Computed values

* C at the coincidence-site-lattice (CSL) interface of Cu(111) and trigonal Ta2N(0001) with Ta termination, one solute per 0.72 nm² of interface, lattice-matched at 13:9 surface cells with a 13.9° twist, mismatch strain of -1.2% and -1.2% taken up by Ta2N: r2SCAN (remark: not checked against measurements; an idealized interface, with no sites tried inside the Ta2N) impurity segregation energy at the preferred site with respect to an interstitial position in bulk Cu (negative = exothermic) -2.02 eV
* an adlayer of NO on Si-terminated TiSi(210) (axes b < c < a), 0.97 nm² cell: optB88-vdW//rev-vdW-DF2 (remark: not checked against measurements; the surface itself rearranges; at best metastable in rev-vdW-DF2) adsorption energy per adsorbate averaged over the adlayer, 12.3 per square nanometre, negative if bound -2.21 eV
* MoC (P-6m2), Co migration by the interstitial mechanism: RPBE on r²SCAN geometries (remark: not checked against measurements) migration barrier within the (001) plane 1.94 eV, upper bound on the migration barrier for three-dimensional diffusion 4.03 eV, formation energy of the highest transition state for Co migration, referenced to bulk Co 7.07 eV
* O vacancy with added H near the interface of nitrided SiO2 on the polar faces of 4H-SiC, 0.9 Å into the amorphous SiO2 from interface 1, the Si face, (0001), of 4H-SiC against nitrided SiO2: r2SCAN (remark: one site in one model; shallow levels aren't counted) trap charge state in equilibrium with EF at Ev of 4H-SiC 1 e, equilibrium defect charge with EF aligned to the bottom of the conduction band of 4H-SiC -1 e
* rock-salt TiN (No. 225), Si incorporated on the N sublattice: r2SCAN (remark: not checked against measurements) relaxation volume ΔV_rel 12.4 Å3, formation energy sensitivity to equibiaxial tensile strain in the (001) plane, ∂E_form/∂ε -359 meV/%, slope of defect formation energy vs. axial tensile strain, uniaxial stress in the [100] direction -147 meV/%
* aqueous-phase reaction between HCl and Ge(OH)3(OSiH3) forming SiH3(OH) and GeCl(OH)3, 1 M undissociated species in pure water, implicit solvent only: LC-ωPBE-D3(BJ)/SMD//B3LYP-D4 (remark: checked against only a few measurements) ΔrG(25 °C) -23.0 kJ mol⁻¹
* wurtzite GaN with B on 2.08% of the cation sites, stress-free, one quasi-random Ga47BN48 cell, uniform polarization reversal through the layered hexagonal structure: LDA spontaneous polarisation along c, taken as half the switched charge 137.7 μC cm⁻²
* dipolar dissociation (DD) channel e⁻ + SF2Br → F⁻ + [SFBr]⁺ + e⁻ (gas phase): ωB97M-V//ωB97X-D3(BJ) (remark: not checked against measurements) thermodynamic threshold energy at 0 K 8.22 eV
* bare monoclinic HfO2(001), O atom (bonded to Mo, and to Hf of the surface) of intact adsorbed MoO2Cl2, coverage 0.95 per nm²: HSE06 ΔSCF on r²SCAN+rVV10 geometries (remark: its lab check passed, but had no case like this; the surface is metastable, as it has a lower form; partly dissociated, with a bond stretched by over 18%; at best metastable, as a reacted form is lower; a bond of the surface opens) EB(O 1s) (adsorbate-free surface E_vac = 0, calibrated to one experimental line) 536.38 eV, ΔBE(O 1s) vs. the substrate peak 0.34 eV
* isolated Cu atom on substrate-free 1H-MoS2 single layer with two side-by-side through-thickness S divacancies, in its adsorbed configuration: r²SCAN+rVV10 Bader charge of Cu 0.13 e, atomic moment of copper by Hirshfeld analysis 0.05 μB, total magnetic moment 1 μB, minimum Cu–Mo distance 2.56 Å
* amorphous InGaZnO_x (In/Ga/Zn molar ratio 5/1/3), O atom (neighbours Zn at 1.92 Å (which has 4 O), Zn at 2.10 Å (4 O), In at 2.12 Å (5 O), In at 2.29 Å (4 O); 2.8 Å from the defect) at an O vacancy (charge +1; the missing O was bonded to 3 In and 1 Zn; nearest metals In at 1.9 Å, In at 2.1 Å, In at 2.7 Å, Zn at 2.7 Å and In at 3.6 Å): LAK on r²SCAN geometries (remark: not checked against measurements; a learned potential made the glass; it may ionize in a larger cell; this form is never the stable one in HSE06) ¹⁷O Fermi contact term -50.6 MHz, smallest-magnitude principal value of the ¹⁷O hyperfine tensor -41.5 MHz, principal value of A(¹⁷O) with the second-largest magnitude -42.0 MHz, ¹⁷O HFC tensor principal value of greatest magnitude -68.4 MHz
* second transition state in the aqueous cleavage of the Si-N bond of SiCl(OH)2-NHSiH3 (a cluster model of nitride with leftover Cl) by HF with H3O⁺, 3 further explicit waters, etchant at 1 mol/L, its parts already together, associative path; at this point: Si-N breaks: B3LYP-D4/C-PCM r(Si–N_leaving) 2.523 Å, magnitude of the imaginary vibrational frequency 58 cm^-1
* hexagonal La2O3, N incorporated on the O sublattice next to a H interstitial defect, most stable configuration of each charge state: HSE06 (remark: the pair may not be bound; not checked against measurements) lowest diagonal component of the elastic dipole tensor in its principal axes, for charge state -2 and a Fermi level at the valence band edge (positive if it swells the crystal) 4.2 eV, middle principal elastic dipole moment at charge -2, Fermi level at VBM (sign convention: positive expands the crystal) 8.8 eV, largest principal value of the elastic dipole tensor in charge state -2 with the Fermi level at the VBM (positive for lattice expansion) 8.8 eV
* the gas-phase ion-pair formation e⁻ + TaF(OH) → TaF⁺ + OH⁻ + e⁻: B2GP-PLYP-D3(BJ)//ωB97X-D3(BJ) (remark: not checked against measurements; a ground state's spin is unsure) thermodynamic threshold energy at 0 K 11.40 eV
* zinc-blende AlSb, C interstitial defect: r²SCAN+rVV10 (remark: the spin is unsure; a lower state may be missing) number of unpaired electrons in the +1 charge state 1, number of unpaired electrons in the 0 charge state 2, number of unpaired electrons in the -1 charge state 1, number of unpaired electrons in the -2 charge state 0.0, local magnetic moment on the C atom in charge state +1, within its PAW sphere 0.37 μB, local magnetic moment on the C atom in charge state 0, within its PAW sphere 0.43 μB
* reaction Ru(CH3)Cp(CO)* → Ru(CH3)(CO)* + (Cp)* on Ru(0001): harmonic transition-state theory on r²SCAN+rVV10//rev-vdW-DF2 (remark: the same calculation in rev-vdW-DF2 missed its lab check on barriers; DFT didn't follow the whole path) log10 k_fwd (s⁻¹) at 200 °C 5.9, log10 k_fwd (s⁻¹) at 300 °C 7.1, log10 k_fwd (s⁻¹) at 400 °C 8.0, log10 of the reverse rate constant in s⁻¹ at 300 °C, per site at unit coverages -0.6
* a 6-atom Ru cluster on Ag(111), unreacted with the surface: r²SCAN+rVV10 (remark: this method missed its lab check) energy of the heaped or upright form less the flat-lying form -0.46 eV
* 4H-SiC, Li incorporated on the C sublattice, 4H, C k site, -1 charge state, off-center Li, resembling a vacancy–interstitial pair: HSE06 (remark: from a small supercell, whose images affect the defect strongly) interatomic distance from Li to its 3rd nearest Si among the neighbours of Li and of its original site 2.19 Å, Li–Si stretching force constant for the 3rd nearest Si among the neighbors of Li and of its initial site 5.8 eV/Å², interatomic distance between Li and the 4th through 6th closest of the silicon atoms adjacent to it or to its unrelaxed position 2.43 Å, Li–Si stretching force constant for the 4th to 6th nearest Si among the neighbors of Li and of its initial site 3.0 eV/Å², d(Li–Si) for the 7th closest Si atom among the neighbours of Li and of its initial site 2.75 Å, Li–Si bond-stretching force constant (7th closest Si atom among the neighbours of Li and of its original site) 1.1 eV/Å²
* gaseous Ti(NMe2)(OH)3⁻, doublet, anion of: (dimethylamido)trihydroxotitanium: ωB97X-D3(BJ) zero point energy (ZPE) 3.219 eV
* clean Si(111)-2×2 with adatoms, band of the umbrella of SiH3 bonded to Si (one mode per cell) at the reacting site after the step Si2H6(g) → Si2H5* + H* (at an adatom and the nearest rest atom (bare Si and bare Si)), 1.5 nm² cell: rev-vdW-DF2 (remark: not checked against measurements; the product may have lower forms) absolute IR intensity A per cell (E-field perpendicular to the surface) 15 km/mol
* IrAl(110) slab with one Zr atom substituted at the Ir site 2.3 Å below its Al/Ir-terminated surface: BEEF-vdW on rescaled rev-vdW-DF2 geometries (remark: the same calculation in rev-vdW-DF2 missed its lab check on pure metals) Zr-for-Ir substitution energy vs. solid zirconium and iridium 0.83 eV, segregation energy relative to the equivalent site 4.4 Å below the surface (negative if this site is favored) -1.36 eV
* the gas-phase reaction C6H5NH2 + SiF(OSiH3)3 → HF + Si(OSiH3)3(NHC6H5), second reactant: a molecular model of a fluoride; surface modeled: silica: transition-state theory with Eckart tunneling on PW6B95-D3(BJ)//ωB97X-D3(BJ) (remark: not checked against measurements) log10 of the high-pressure-limit rate constant (cm³ molecule⁻¹ s⁻¹) at 100 °C -30.8, log10 of the high-pressure-limit rate constant (cm³ molecule⁻¹ s⁻¹) at 200 °C -28.0, log10 of the high-pressure-limit rate constant (cm³ molecule⁻¹ s⁻¹) at 300 °C -26.1, log10 of the high-pressure-limit rate constant (cm³ molecule⁻¹ s⁻¹) at 400 °C -24.7
* amorphous ZrO2 on amorphous Al2O3, O vacancy (charge +2; 3.1 Å into the amorphous Al2O3 from the interface; nearest its centre are O at 1.2 Å, Al at 1.7 Å and Al at 1.9 Å) in a stack: PBEsol on HSE06 geometries (remark: atoms' shifts narrowly missed their lab check; one small model of the interface; includes a wider rearrangement of the stack; atoms move off their sites; the defect has rebonded away from its first site) defect-induced Al 2p core-level binding-energy shift without final-state effects, for an individual atom 2.6 Å from the defect centre 0.99 eV, defect-induced chemical shift of the oxygen 1s binding energy (initial state, one atom, 3rd highest value among 3 environments at 2.7 Å from the defect centre) 0.27 eV, defect-induced O 1s XPS binding energy shift in the initial-state approximation for an atom located 2.7 Å from the center of the defect, ranked 2nd of the 3 types there in descending order of value 0.58 eV, defect-induced O 1s XPS binding energy shift in the initial-state approximation for the one atom of the highest-valued of 3 types located 2.7 Å from the center of the defect 0.95 eV, defect-induced O 1s core-level binding-energy shift without final-state effects, for an individual atom 2.9 Å from the defect centre 0.17 eV, defect-induced Al 2p core-level binding-energy shift without final-state effects, for an individual atom 2.9 Å from the defect centre 0.85 eV
* Rh7Mg4As6 (No. 229): r2SCAN unit cell dimension a 8.085 Å [experiment: a = 8.066 Å (X-ray diffraction)]